Q: What does DFT-HSE06 give for Ca2Al2In (Immm) (on the lattice of Ca2Zn2In)?
A: The computed band gap is 0.00 eV.

Q: What does optPBE-vdW give for ZnPb3Te4 (R3m)?
A: The computed band gap is 0.64 eV.

Task: estimate the DFT-HSE06 result for caesium orthovanadate (Cs3VO4) (Imm2, no. 44).
Answer: computed band gap 4.98 eV

Task: estimate the DFT-HSE06 result for MnNb4 (I4/m, no. 87) (+3% biaxial strain in the (001) plane).
Answer: computed band gap 0.00 eV

Q: What does B1WC give for Ca5S4Se (C2/m)?
A: The computed band gap is 3.20 eV.

Q: What does r2SCAN+D3(BJ) give for stibnite Sb2S3 (Pnma) (+3% biaxial strain in the (001) plane)?
A: The computed band gap is 1.33 eV.
Experimentally, unstrained Sb2S3 (Pnma) has a band gap of 1.7 eV (0 K).

Task: estimate the DFT-HSE06 result for MgBa2B2S6 (C2/m, no. 12).
Answer: computed band gap 2.73 eV

Task: estimate the DFT-HSE06 result for PtZrGe (F-43m, no. 216) (at 4.5 GPa).
Answer: computed band gap 1.66 eV

Q: What does M08-SO give for CaC2N2Se2 (C2/c)?
A: The computed band gap is 6.26 eV.

Q: What does DD-RSH-CAM give for HgZn3S3Se (R3m)?
A: The computed band gap is 2.49 eV.

Task: estimate the DFT-HSE06 result for Cu2CdSiSe4 (Pmn21) (+4.5% shear strain between [100] and [001]).
Answer: computed band gap 1.56 eV

Task: estimate the DFT-HSE06 result for InAl3Sb2As2 (Cm) (-1.6% biaxial strain in the (010) plane).
Answer: computed band gap 0.70 eV

Q: What does DFT-HSE06 give for Mg2AgInSe4 (I-42m) (-1.5% biaxial strain in the (100) plane)?
A: The computed band gap is 2.17 eV.

Task: estimate the B1WC result for AgSc5S8 (F-43m, no. 216).
Answer: computed band gap 2.43 eV

Task: estimate the PBEsol+DMFT result for Co4Si3Ge5 (P-43m, no. 215).
Answer: computed band gap 0.00 eV

Task: estimate the DFT-PBEsol result for Au2ZnMgK2Se4 (C222, no. 21).
Answer: computed band gap 1.50 eV

Task: estimate the DFT-HSE06 result for A15 V3Ge (-2.4% uniaxial strain along [110]).
Answer: computed band gap 0.00 eV
Experimentally, unstrained V3Ge (Pm-3n) has a band gap of 0 eV (a metal, no gap).

Task: estimate the rev-vdW-DF2 result for Ca3SeC3 (P-6m2, no. 187) (-1% biaxial strain in the (0001) plane).
Answer: computed band gap 1.10 eV

Q: What does HSEsol give for BiCs2SbN2 (Cm, no. 8)?
A: The computed band gap is 0.00 eV.

Q: What does evGW@r2SCAN give for TaScCaBaO6 (F-43m, no. 216)?
A: The computed band gap is 5.90 eV.

Task: estimate the DFT (LDA) result for HgZnS2 (Pna21) (+2% biaxial strain in the (001) plane, other dimensions held).
Answer: computed band gap 0.42 eV

Task: estimate the HSEsol result for Ge5Si3 (Cm, no. 8).
Answer: computed band gap 0.98 eV

Q: What does HSE12 give for TaZrTiSe6 (P3m1, no. 156)?
A: The computed band gap is 0.00 eV.

Q: What does DFT-HSE06 give for Ba2Sb2O7 (Imma, no. 74)?
A: The computed band gap is 2.86 eV.

Q: What does DFT (LDA) give for W (Im-3m)?
A: The computed band gap is 0.00 eV.
Experiment gives W (Im-3m) a band gap of 0 eV (a metal, no gap).

Task: estimate the DFT-HSE06 result for AuNiPt4 (P4/mmm, no. 123).
Answer: computed band gap 0.00 eV

Task: estimate the RS-DDH result for silver aluminium diselenide (AgAlSe2) (P-4m2, no. 115) (-0.75% biaxial strain in the (001) plane).
Answer: computed band gap 1.82 eV
When unstrained AgAlSe2 (chalcopyrite, I-42d) is measured, the band gap is 2.55 eV.

Q: What does PBEsol+D3(BJ) give for AgLi2NaI4 (I-42m, no. 121) (-1.5% uniaxial strain along [110])?
A: The computed band gap is 2.99 eV.

Q: What does evGW@r2SCAN give for LaGeTaO6 (P-31c, no. 163)?
A: The computed band gap is 6.50 eV.

Task: estimate the DFT-r2SCAN result for HgMg3S2Se2 (R3m, no. 160).
Answer: computed band gap 1.56 eV

Task: estimate the DFT (LDA) result for Zn2SeTe (Pmm2, no. 25).
Answer: computed band gap 0.80 eV
Measurements on ZnSe0.5Te0.5 (alloy, F-43m) find a band gap of 2.3 eV.

Q: What does B3LYP give for InCaO6I (P312, no. 149)?
A: The computed band gap is 4.16 eV.